Simulation summary

r2SCAN+rVV10 gives Ag2HgSiSe4 [Pc] a volume per atom of 25.3 Å³ per atom.

r2SCAN+rVV10, for one domain at 0 K gives orthorhombic MgS2Zn [Pna21, orthorhombic] an absolute c-axis piezoelectric strain coefficient d_33 of 6.5 pC/N.

r²SCAN predicts that LiNbO3-type MgO3Ti [R3c, rhombohedral] has a volume per atom of 10.2 Å³ per atom. When MgO3Ti (R-3) is measured, the volume is 10.25 Å³/atom (diffraction).

r²SCAN predicts that BaLaGaO4 [P212121] has a formation energy per atom of -2.99 eV/atom.

r2SCAN+U+rVV10 gives cubic Cr2MnO4 [Fd-3m, cubic] a density of 4.95 g cm⁻³ and a formation energy with respect to competing phases of -45 meV atom⁻¹. In the lab, it shows a density of 4.97 g/cm³ (spinel).

r²SCAN predicts that the (301) surface of Ta5Ga3 [I4/mcm] has a work function Φ of 4.24 eV.

HSE06 gives monoclinic Ca2Hf3O8 [C2/m, monoclinic] a computed E_g (direct) of 5.96 eV and a computed electronic band gap E_g with SOC included of 5.82 eV.

r2SCAN+rVV10 predicts that tetragonal CdGe2P4Zn [I-4, tetragonal] has a volume per atom of 20.9 Å³ per atom.

r2SCAN+rVV10 gives orthorhombic AsInTeZn [Pmn21, orthorhombic] a density of 5.65 g cm⁻³, a formation energy with respect to competing phases of 8 meV atom⁻¹ and an E_coh per atom of 2.91 eV/atom.

strained cells' levels (r2SCAN, without spin-orbit coupling) predicts that orthorhombic Ba2InTe5Y [Cmc21, orthorhombic] has a deformation potential E_def of the valence band of 1.2 eV.

r²SCAN gives the (001) surface of orthorhombic MgO4SnZn [Imma, orthorhombic] a γ_surf of 1.51 J/m².

r²SCAN gives the (010) surface of monoclinic AgGaSe3Zn [Cm, monoclinic] a VBM depth below vacuum of 5.82 eV.

r²SCAN predicts that orthorhombic O4Pb3 [Pbam, orthorhombic] has a magnetization M of 0.00 μ_B/atom.

r²SCAN predicts that double perovskite Bi2MnNiO6 [P21/c, monoclinic] has a computed VBM–CBM gap of 1.24 eV.

Boltzmann equation in the hybrid HSE06 predicts that monoclinic LuMoO4 [C2/c, monoclinic] (remark: without scattering by spins) has a HSE06 Boltzmann-transport lattice thermal conductivity anisotropy (highest/lowest direction) at 300 K of 1.31, a lattice thermal conductivity along the least conductive direction at 300 K (BTE, HSE06) of 4.42 W m-1 K-1, an average lattice thermal conductivity at 300 K from the Boltzmann transport equation (HSE06) of 5.24 W m-1 K-1 and a HSE06 mean lattice thermal conductivity κ_lat at 300 K including boundary scattering in 20 nm grains of 2.51 W m-1 K-1.

r²SCAN gives orthorhombic Ge4Ho3Pd4 [Immm, orthorhombic] an unscreened plasma frequency ω_p from the r²SCAN functional of 3.07 eV, a Drude relaxation time at 300 K of 7.2 fs, a temperature coefficient of the phonon-limited resistivity at 300 K of 0.352 % per K, a ρ_max/ρ_min over crystal directions of 1.87 and a phonon contribution to the resistivity at T = 300 K along the best-conducting axis of 50.54 μΩ-cm.

HSE06 gives AlSiTe [R-3m] a computed VBM–CBM gap of 1.66 eV.

Boltzmann equation in r2SCAN+rVV10, with Mg's mass set to 112.4 gives chalcopyrite GeMgP2 (temperature: 300, mass of: Mg, mass: 112.4) a directionally averaged κ_L at 300 K from the r2SCAN phonon BTE with one element's mass altered of 17.10 W m-1 K-1, a largest eigenvalue of κ_lat (r2SCAN, phonon BTE, T = 300 K, one element's mass altered) of 17.24 W m-1 K-1, a lattice thermal conductivity along the least conductive direction at 300 K (BTE, r2SCAN, one element's atomic mass modified) of 17.04 W m-1 K-1, a ratio of κ_ph along the most conductive direction to that along the least conductive at 300 K with one element assigned a different mass (Boltzmann transport, r²SCAN meta-GGA) of 1.01, an isotopically pure average lattice thermal conductivity at 300 K (r2SCAN, BTE, one element's mass changed) of 18.87 W m-1 K-1 and a r²SCAN BTE mode-averaged phonon linewidth normalized by frequency at 300 K with mass substitution on one element of 0.67 %.

r²SCAN gives YSAG (Al3O12Sc2Y3) a r2SCAN electronic dielectric constant of 3.66.

strained cells' levels (r2SCAN, without spin-orbit coupling) predicts that rhombohedral MgSTeZn [R3m, rhombohedral] has a deformation potential E_def of the valence band of 3.1 eV.

r²SCAN gives cubic BLiSi [F-43m, cubic] a B_0 of 121 GPa.

r²SCAN gives HfMnGe [Pnma] (remark: only rough, in a semimetal) an ω_p,mid/ω_p,max (principal values) of 0.89.

r²SCAN predicts that Y4Si3Se [I4/mmm] has a B_0 of 72 GPa.

r2SCAN+U, with HSE06's ε∞ gives trigonal B2Fe2K2O7 [P321, trigonal] a highest zone-centre vibrational frequency including the LO shift of 1359 cm-1 and a highest principal index of refraction of 1.70.

r2SCAN+rVV10 gives CdSbSe2Cl [C2/m] a shear modulus of 18 GPa and a Young's modulus (Y) of 47 GPa.

r²SCAN gives the (101) surface of NaPrPb [Pnma] a γ_surf of 0.74 J/m².

HSE06 gives orthorhombic AgK2P [Cmcm, orthorhombic] a computed E_g (direct) of 1.95 eV.

r2SCAN+rVV10 gives La2H3O [Pn-3m] a volume per atom of 15.1 Å³ per atom.

r2SCAN+rVV10 predicts that rhombohedral Gd3InO6 [R-3, rhombohedral] has a minimum optical vibrational frequency of 77 cm-1.

r²SCAN gives YCu2Al [Fm-3m] a magnetization M of 0.00 μ_B/atom.

HSE06 gives tetragonal Ga2GeSe [I-42d, tetragonal] (temperature: 300) a maximum directional lattice thermal conductivity κ_lat at T = 300 K (BTE with HSE06 force constants) of 9.10 W m-1 K-1, a Tr(κ_L)/3 of the isotope-pure crystal at 300 K from the phonon Boltzmann equation with HSE06 of 9.21 W m-1 K-1, a 4-phonon scattering normalised by total scattering for heat-transporting modes at 300 K (phonon Boltzmann equation, HSE06 hybrid DFT) of 10.0 %, a Λ_50 at 300 K (phonon BTE, HSE06) of 85.0 nm, an a-axis lattice thermal conductivity at 300 K (BTE, HSE06) of 9.10 W m-1 K-1 and a phononic thermal conductivity κ_ph parallel to the crystallographic b axis at 300 K from the BTE at the HSE06 level of 9.10 W m-1 K-1.

Boltzmann equation in PBEsol predicts that half-Heusler NiSnTi (temperature: 300, grain: 20) has an average phonon thermal conductivity at 300 K from Boltzmann transport with the PBEsol functional of 17.33 W m-1 K-1, a PBEsol Boltzmann-transport lattice thermal conductivity κ_l along the lowest-κ direction at 300 K of 17.33 W m-1 K-1, a PBEsol-BTE phonon thermal conductivity anisotropy factor (maximum/minimum) at T = 300 K of 1.00, a mean relative phonon linewidth at 300 K (BTE, PBEsol) of 0.61 %, a relative contribution of phonon coherences to the lattice thermal conductivity at 300 K (BTE, PBEsol) of 0.47 % and a directionally averaged κ_L at 300 K for 20 nm grains from the PBEsol phonon BTE of 4.15 W m-1 K-1. Experiment gives it a thermal conductivity of 7 W/(m K) (half-Heusler, 298 K, cast, total).